First-principles data

When a (11-20)-oriented surface of rhombohedral lithium aluminum disulfide (space group #160) (9.4 Å film) is calculated with vdW-DF-cx, the calculated smallest direct gap is 2.267 eV. When a (010)-oriented surface of brookite (titanium dioxide) (13.8 Å film) is calculated with DFT-PBEsol, the calculated smallest direct gap is 2.301 eV. Experimentally, bulk TiO2 (brookite, Pbca) has a band gap of 3.0 eV. When a sheet of HfSSe (space group P-3m1) (1 layer) is calculated with HSE03, the calculated smallest direct gap is 2.214 eV. When a nanosheet of hexagonal indium monosulfide (space group #187) (1 layer) is calculated with DFT (LDA), the calculated smallest direct gap is 1.827 eV. In the lab, bulk InS (β, orthorhombic) shows a smallest direct gap of 2.58 eV. We ran DFT-r2SCAN on the (001) surface of RuSe2 (space group Pa-3) (11.9 Å film) and found that its calculated smallest direct gap is 0.621 eV. When a sheet of Hf2TiSnS8 (space group P2/m) (2 layers) is calculated with DFT-HSE06, the calculated smallest direct gap is 1.489 eV. When a (110)-oriented film of cesium hexachlorotungstate(IV) (about 7 Å thick, with Br for the outermost Cl) is calculated with DFT-HSE06, the calculated smallest direct gap is 0.466 eV. When monoclinic Pt<sub>2</sub>GeCO<sub>2</sub> (space group #7) is calculated with HSE06@PBE, the calculated smallest direct gap is 1.323 eV. We ran DFT-HSE06 on rhombohedral ScAlN<sub>2</sub> (space group #160) and found that its calculated smallest direct gap is 4.372 eV. When the (010) surface of Sc2GaN3 (space group Immm) (4.5 Å film) is calculated with DFT-r2SCAN, the calculated smallest direct gap is 1.887 eV. We ran DFT-HSE06 on a (11-20)-oriented surface of hexagonal ScTlS<sub>2</sub> (space group #194) (9.3 Å film) and found that its calculated smallest direct gap is 2.260 eV. We ran PBE0@PBE on a (11-20)-oriented surface of rhombohedral Al<sub>2</sub>AsSb (space group #160) (4.2 Å film) and found that its calculated smallest direct gap is 3.133 eV. We ran vdW-DF2 on 2H-WTe2 (space group P63/mmc) and found that its calculated smallest direct gap is 1.000 eV. We ran HSE06@PBE on a (0001)-oriented film of silica (about 9 Å thick) and found that its calculated smallest direct gap is 5.697 eV. We ran r²SCAN+rVV10 on a (10-10)-oriented surface of cinnabar-type mercury selenide (9.8 Å film) and found that its calculated smallest direct gap is 1.518 eV. As measured, bulk HgSe (F-43m) has a band gap of 0.0 eV (zero-gap material). When BiInSe3 (space group R3m) is calculated with RPBE+D3(BJ), the calculated smallest direct gap is 0.782 eV. When the (110) surface of AlN (space group Fm-3m) (17.2 Å film) is calculated with PBE0@PBE, the calculated smallest direct gap is 3.188 eV. In the lab, AlN (F-43m) shows a smallest direct gap of 5.93 eV (film, spectroscopic ellipsometry). When the (11-20) surface of SnPb2SeTe2 (space group P-3m1) (4.4 Å film) is calculated with DFT-r2SCAN, the calculated smallest direct gap is 1.382 eV. We ran rev-vdW-DF2 on a (10-10)-oriented surface of hexagonal KSnAs (space group #186) (7.1 Å film) and found that its calculated smallest direct gap is 0.614 eV. When a nanosheet of trigonal WSSe (space group #164) (4 layers) is calculated with DFT-PBE, the calculated smallest direct gap is 1.780 eV. In the lab, WSSe (alloy, P63/mmc) shows an optical gap of 1.77 eV (1 layer, micro-photoluminescence peak). We ran r²SCAN+D3(BJ) on a nanosheet of monoclinic Mo<sub>3</sub>S<sub>4</sub>SeTe (space group #8) (2 layers) and found that its calculated smallest direct gap is 1.166 eV. We ran DFT-PBEsol on a (11-20)-oriented film of Cd<sub>2</sub>PCl (about 9 Å thick (on the ordered crystal's own axes)) and found that its calculated smallest direct gap is 0.886 eV. When In5GaSe6 (space group Cm) is calculated with HSE06@PBE, the calculated smallest direct gap is 1.047 eV. We ran PBE+D3(BJ) on trigonal MgZnO<sub>2</sub> (space group #156) and found that its calculated smallest direct gap is 1.722 eV. Measurements on MgZnO2 (alloy, P63mc) find a band gap of 4.5 eV (film).